Calculated properties

LDA run on RbHI2 (I4/mcm) finished: theoretical minimum direct energy gap = 3.547 eV
HSE06 run on cesium lead bromide (Cmcm), +3.6% biaxial strain parallel to (010), zero out-of-plane strain finished: theoretical minimum direct energy gap = 3.683 eV
DD-r2SCANH run on 33R-silicon carbide, +1% biaxial strain parallel to (11-20), zero out-of-plane strain finished: theoretical minimum direct energy gap = 4.362 eV [expt.: unstrained SiC (cubic, F-43m): smallest direct gap 6.0 eV (300 K)]
r2SCAN run on ScIn2AlO6 (C2/m) finished: theoretical minimum direct energy gap = 2.205 eV
LDA run on rutile germanium dioxide (P42/mnm), (110)-plane biaxial strain: -2.25% finished: theoretical minimum direct energy gap = 2.477 eV [expt.: unstrained GeO2 (rutile, P42/mnm): band gap 4.6 eV (single crystal, spectroscopic ellipsometry)]
RS-DDH run on MgY2GeO6 (R-3) finished: theoretical minimum direct energy gap = 7.400 eV
sX-LDA run on ScAlN2 (P4/mmm) finished: theoretical minimum direct energy gap = 1.577 eV
HSE06 run on ordered In0.4Ga0.4Al0.2N (R3m) finished: theoretical minimum direct energy gap = 1.598 eV
MGGAC run on SrZrSi2O7 (C2), +2% biaxial strain in the (001) plane, other dimensions held finished: theoretical minimum direct energy gap = 5.257 eV
LDA run on MgCd2Se3 (Cmc21) finished: theoretical minimum direct energy gap = 1.016 eV
optB86b-vdW run on NaMg4As3 (R-3m) finished: theoretical minimum direct energy gap = 0.867 eV
HISS run on Al6P2AsSb3 (P3m1), (11-20)-plane biaxial strain: -3% finished: theoretical minimum direct energy gap = 0.935 eV, energy relative to the unstrained structure = 21.32 meV/atom, mean in-plane stress (negative in compression) = -4.596 GPa